Computed values

Calculations on Cu4NiPt (Pm) with HSE06 (remark: doubtful: it includes the strain energy of another functional's geometry) yield a formation energy of 0.0 eV per atom.
With PET-MAD-S 1.6 (machine-learned potential), we obtain for AuCdKTe2 (P2/c) a formation energy of -0.7 eV per atom.
Calculations on PbHg3SSe3 (P3m1) with vdW-DF yield a formation energy of -0.3 eV per atom.
With TPSS, we obtain for Ca3Y (P4/nmm) (remark: doubtful: it includes the strain energy of another functional's geometry) a formation energy of 0.0 eV per atom.
Calculations on MoPt3 (R-3m) with MACE-MPA-0 (machine-learned potential) yield a formation energy of -0.2 eV per atom.
Calculations on In3CuAl3Ge2 (P-62m) with MS-PBEl yield a formation energy of 0.0 eV per atom.
With PBEsol, we obtain for AuFe2MoN (P4/mmm) a formation energy of -0.1 eV per atom.
With r²SCAN, we obtain for SbSc4Te3 (Pmm2) a formation energy of -1.3 eV per atom.
Calculations on Ag4Mg2Sr (I4/mmm) with r2SCAN+D3(BJ) (remark: doubtful: it includes the strain energy of another functional's geometry) yield a formation energy of -0.2 eV per atom.
With OFR2, we obtain for hafnium germanate (I-4m2) a formation energy of -2.6 eV per atom.
With HSE06, we obtain for Pb2Se3 (C2/c) (remark: doubtful: it includes the strain energy of another functional's geometry) a formation energy of -0.4 eV per atom.
Calculations on Cr9W4 (R-3m) with MACE-MPA-0 (machine-learned potential) yield a formation energy of 0.1 eV per atom.
With HSE06, we obtain for CoNiP (P4/nmm) (remark: doubtful: it includes the strain energy of another functional's geometry) a formation energy of -0.4 eV per atom.
Calculations on HfPtSe8Sn2 (P3m1) with rev-vdW-DF2 yield a formation energy of -0.6 eV per atom.
With RPA@r2SCAN, we obtain for ZrScP4 (P6/mmm) a formation energy of -0.4 eV per atom.
With r²SCAN, we obtain for Zr5Ni4Al (P4/m) a formation energy of -0.5 eV per atom.
With MACE-MPA-0 (machine-learned potential), we obtain for AlGa3In2Se6 (P-1) (P-1 order with 40% unlike pairs) (remark: doubtful: it includes the strain energy of another functional's geometry) a formation energy of -0.5 eV per atom.
With vdW-DF-cx, we obtain for FI2La (R3m) a formation energy of -2.8 eV per atom.
Calculations on NiRhRu4 (P3m1) with PBEsol yield a formation energy of 0.1 eV per atom.
With LDA, we obtain for CaCd (Pnma) a formation energy of -0.4 eV per atom.
With OFR2, we obtain for In2B2P3As (P3m1) (remark: doubtful: it includes the strain energy of another functional's geometry) a formation energy of 0.0 eV per atom.
Calculations on ordered Sc0.125Al0.75Ga0.125N (P3m1) with WC (remark: doubtful: it includes the strain energy of another functional's geometry) yield a formation energy of -1.5 eV per atom.
Calculations on rock-salt ScP (Fm-3m) with HSE06 (remark: doubtful: it includes the strain energy of another functional's geometry) yield a formation energy of -1.7 eV per atom. When ScP (Fm-3m) is measured, the formation enthalpy is -343 kJ/mol (298 K, Knudsen effusion at 1767-2209 K).
Calculations on InB4N3P2 (R3m) with PET-MAD-S 1.6 (machine-learned potential) yield a formation energy of -0.2 eV per atom.
Calculations on Ga4In2S3Te3 (Cm) with N12 (remark: doubtful: it includes the strain energy of another functional's geometry) yield a formation energy of -0.4 eV per atom.
Calculations on PSeU (P4/nmm) with r²SCAN yield a formation energy of -1.3 eV per atom.
Calculations on Ag8CuSn3 (P3m1) with r²SCAN yield a formation energy of 0.2 eV per atom.
Calculations on CoTi2S4 (C2/m) with r²SCAN yield a formation energy of -1.3 eV per atom.
Calculations on ordered Ba0.5Sr0.5SeO4 (P-3m1) with SevenNet-0 (machine-learned potential) yield a formation energy of -1.7 eV per atom.
With WC, we obtain for Hg4MgTe6Zn (Cm) (remark: doubtful: it includes the strain energy of another functional's geometry) a formation energy of -0.3 eV per atom.
With LDA, we obtain for Au2CeSn2 (I4/mmm) a formation energy of -0.5 eV per atom.
Calculations on Ge4SiSn7 (P3m1) with LDA (remark: doubtful: it includes the strain energy of another functional's geometry) yield a formation energy of 0.1 eV per atom.